{"compound": "AlInGa2Sb4", "space_group": "Pc", "system": "2 + 2 superlattice", "method": "PET-OMat-S (machine-learned potential)", "atomic volume [Å³ per atom]": 31.7}
{"compound": "ordered MoSe0.25Te1.75", "space_group": "Pm, #6", "method": "rev-vdW-DF2", "atomic volume [Å³ per atom]": 24.8}
{"compound": "NaMgAs", "space_group": "P4/nmm, #129", "method": "PET-MAD-S 1.6 (machine-learned potential)", "atomic volume [Å³ per atom]": 22.7, "observed": "volume = 23.18 Å³/atom (diffraction)"}
{"compound": "chalcopyrite AgAlSe2", "space_group": "I-42d", "method": "PET-OMAD-S (machine-learned potential)", "atomic volume [Å³ per atom]": 24.1, "observed": "volume = 23.83 Å³/atom (diffraction)"}
{"compound": "Ta2N", "space_group": "R-3m, #166", "method": "PET-OMat-S (machine-learned potential)", "atomic volume [Å³ per atom]": 13.5}
{"compound": "CdHg2Zn3S6", "space_group": "Cm", "method": "PBE", "atomic volume [Å³ per atom]": 23.3}
{"compound": "Zn2Cd2S2TeSe", "space_group": "P-421m, #113", "system": "2 + 2 superlattice", "method": "PBE", "atomic volume [Å³ per atom]": 26.4}
{"compound": "wurtzite ZnSe", "space_group": "P63mc", "method": "PBEsol", "atomic volume [Å³ per atom]": 22.4, "observed": "volume = 22.39 Å³/atom (diffraction)"}
{"compound": "Cs2AgAuO2", "space_group": "C2/m, #12", "system": "1 + 1 superlattice", "method": "SevenNet-0 (machine-learned potential)", "atomic volume [Å³ per atom]": 31.8}
{"compound": "zinc-blende GaSb", "method": "PET-MAD-S 1.6 (machine-learned potential)", "atomic volume [Å³ per atom]": 28.9}
{"compound": "ordered CdS0.5Se0.5", "space_group": "P3m1, #156", "method": "PBEsol", "atomic volume [Å³ per atom]": 26.5}
{"compound": "PbSnSeTe", "space_group": "P4/mmm, #123", "method": "PBEsol", "atomic volume [Å³ per atom]": 30.1}
{"compound": "SnPbSi2CGe3", "space_group": "Pmm2, #25", "system": "1 + 1 superlattice", "method": "r2SCAN", "atomic volume [Å³ per atom]": 22.4}
{"compound": "Cd2ZnHgS2Se2", "space_group": "R3m, #160", "system": "2 + 2 superlattice", "method": "PBE", "atomic volume [Å³ per atom]": 26.6}
{"compound": "BaSrTi2O6", "space_group": "Pmm2, #25", "system": "2 + 2 superlattice", "method": "revPBE", "atomic volume [Å³ per atom]": 13.1}
{"compound": "TaVCo6", "space_group": "Cmme", "system": "2 + 2 superlattice", "method": "MACE-MPA-0 (machine-learned potential)", "atomic volume [Å³ per atom]": 11.8}
{"compound": "ZrSnSe2S2", "space_group": "Cmm2, #35", "system": "2 + 2 superlattice", "method": "PET-OMat-S (machine-learned potential)", "atomic volume [Å³ per atom]": 25.7}
{"compound": "A15 Nb3Al", "method": "PET-MAD-S 1.6 (machine-learned potential)", "atomic volume [Å³ per atom]": 17.5}
{"compound": "A-type Sc2O3", "method": "MACE-MPA-0 (machine-learned potential)", "atomic volume [Å³ per atom]": 11.3, "observed": "Sc2O3 (Ia-3): volume = 11.92 Å³/atom (diffraction)"}
{"compound": "TiSnSe4", "space_group": "P2221, #17", "system": "2 + 2 superlattice", "method": "PBEsol", "atomic volume [Å³ per atom]": 28.2}
{"compound": "ZrSnO4", "space_group": "P21/c, #14", "method": "PBEsol", "atomic volume [Å³ per atom]": 12.4}
{"compound": "TiNiCo2Si2", "space_group": "P21/c, #14", "system": "2 + 2 superlattice", "method": "PBEsol", "atomic volume [Å³ per atom]": 11.8}
{"compound": "MnFeS2O8", "space_group": "Amm2, #38", "system": "2 + 2 superlattice", "method": "MACE-MPA-0 (machine-learned potential)", "atomic volume [Å³ per atom]": 12.7}
{"compound": "CuAu-ordered GaAs0.5P0.5", "system": "1 + 1 superlattice", "method": "LDA", "atomic volume [Å³ per atom]": 21.2}
{"compound": "HfTaZr2Nb2N6", "space_group": "P3m1, #156", "system": "2 + 2 superlattice", "method": "PET-OMat-S (machine-learned potential)", "atomic volume [Å³ per atom]": 11.5}
{"compound": "V2CAs MAX phase", "method": "PET-OMAD-S (machine-learned potential)", "atomic volume [Å³ per atom]": 11.5}
{"compound": "Ti2AlC MAX phase", "space_group": "P63/mmc, #194", "method": "PBE", "atomic volume [Å³ per atom]": 14.0}
{"compound": "HfSiO4", "space_group": "P21/c, #14", "method": "PBE", "atomic volume [Å³ per atom]": 10.3, "observed": "HfSiO4 (I41/amd): volume = 10.73 Å³/atom (diffraction)"}
{"compound": "ordered FeSe0.5Te0.5", "space_group": "P-6m2, #187", "method": "PBE", "atomic volume [Å³ per atom]": 17.5}
{"compound": "In2NAs", "space_group": "P3m1, #156", "method": "PBEsol", "atomic volume [Å³ per atom]": 21.3}
{"compound": "PbSnSSe", "space_group": "Pmm2, #25", "method": "MACE-MPA-0 (machine-learned potential)", "atomic volume [Å³ per atom]": 28.4}
{"compound": "TiZrSi", "space_group": "Cmcm, #63", "method": "r2SCAN", "atomic volume [Å³ per atom]": 17.8}